Calculated properties

HSE06@PBE predicts that the wolframite indium tantalate (0 0 1) surface (10.3 Å slab) has a calculated minimum direct energy gap of 4.466 eV. HSE06@PBE gives a thin (110)-oriented layer of disilicon dinitride oxide (about 9 Å thick, with antimony in place of the outermost nitrogen) a calculated minimum direct energy gap of 2.436 eV. DFT-PBE predicts that CdO$_6$Y$_2$Zr [#14] has a calculated minimum direct energy gap of 2.029 eV. HSE06@PBE gives the (110) surface of Rb2BrI [P4/mmm] (7.1 Å film) a calculated minimum direct energy gap of 5.066 eV. HSE06@PBE gives sodium bismuth sulfide [#43] a calculated minimum direct energy gap of 1.746 eV. As measured, NaBiS2 (alloy, Fm-3m) has a band gap of 1.4 eV (nanostructure, optical absorption). DFT-PBE gives the (10-10) surface of wurtzite CdTe [P63mc] (7.9 Å film) a calculated minimum direct energy gap of 1.461 eV. In the lab, CdTe (P63mc) shows a band gap of 1.47 eV (film, UV-Vis absorption). DFT-HSE06 gives the Bi$_2$O$_6$Sr (11-20) surface [#162] (8.4 Å slab) a calculated minimum direct energy gap of 2.322 eV. PBE+D3(BJ) predicts that AlAs$_2$Ga$_2$Sb [#44] has a calculated minimum direct energy gap of 0.443 eV. DFT-HSE06 gives the GeN$_2$OSi (0 1 0) surface [#8] (6.0 Å slab) a calculated minimum direct energy gap of 3.183 eV. DFT-PBE predicts that the As$_2$In$_5$P$_3$ (1 0 0) surface [#119] (8.6 Å slab) has a calculated minimum direct energy gap of 0.951 eV. In the lab, As2In5P3 (alloy, F-43m) shows a band gap of 0.93 eV (film, 4 K, photoluminescence). DFT (LDA) gives an atomically thin sheet of alpha-platinum dioxide [#164] (1 layer thick) a calculated minimum direct energy gap of 2.082 eV. DFT (LDA) gives the Al$_2$As$_3$Ga (1 0 0) surface [#119] (6.0 Å slab) a calculated minimum direct energy gap of 0.623 eV. DFT-PBE gives the aluminum monoxycarbide (11-20) surface [#187] (6.9 Å slab) a calculated minimum direct energy gap of 2.454 eV. DFT (LDA) gives a sheet of monoclinic GaTe [C2/m] (3 layers) a calculated minimum direct energy gap of 1.003 eV. In experiments on GaTe (C2/m), the band gap is 1.67 eV (nanostructure, 4 layers, room-temperature photoluminescence peak). HSE06+D3(BJ) predicts that an atomically thin sheet of antimony telluride [#166] (2L) has a calculated minimum direct energy gap of 0.599 eV. DFT-PBEsol gives the (010) surface of AgCuS [Cmcm] (6.7 Å film) a calculated minimum direct energy gap of 1.247 eV. When bulk AgCuS (room-temperature orthorhombic (beta), Cmc21) is measured, the band gap is 0.9 eV (optical diffuse reflectance). DFT-HSE06 predicts that the O$_5$TaV (0 1 0) surface [#11] (9.3 Å slab) has a calculated minimum direct energy gap of 2.640 eV. HSE06@PBE predicts that the Al$_2$GaInO$_6$ (10-10) surface [#164] (8.2 Å slab) has a calculated minimum direct energy gap of 3.500 eV. DFT-HSE06 gives YSc2N3 [I4/mmm] a calculated minimum direct energy gap of 1.266 eV. HSE06@PBE gives the Al$_2$GaInN$_4$ (11-20) surface [#156] (6.5 Å slab) a calculated minimum direct energy gap of 2.398 eV. DFT-PBEsol predicts that the (110) surface of chalcopyrite CuGaSe2 [I-42d] (3.9 Å film) has a calculated minimum direct energy gap of 1.916 eV. Experimentally, bulk CuGaSe2 (chalcopyrite, I-42d) has a band gap of 1.65 eV. DFT-HSE06 predicts that a sheet of BiSbI6 [R3] (2 layers) has a calculated minimum direct energy gap of 2.867 eV. optB88-vdW gives an atomically thin sheet of MoSeTe [#6] (1 layer thick) (remark: doubtful: the gap is so narrow that the bands may be crossed or inverted) a calculated minimum direct energy gap of 0.309 eV. DFT-PBEsol predicts that the GeO$_4$Sn (1 0 0) surface [#65] (6.5 Å slab) has a calculated minimum direct energy gap of 1.163 eV.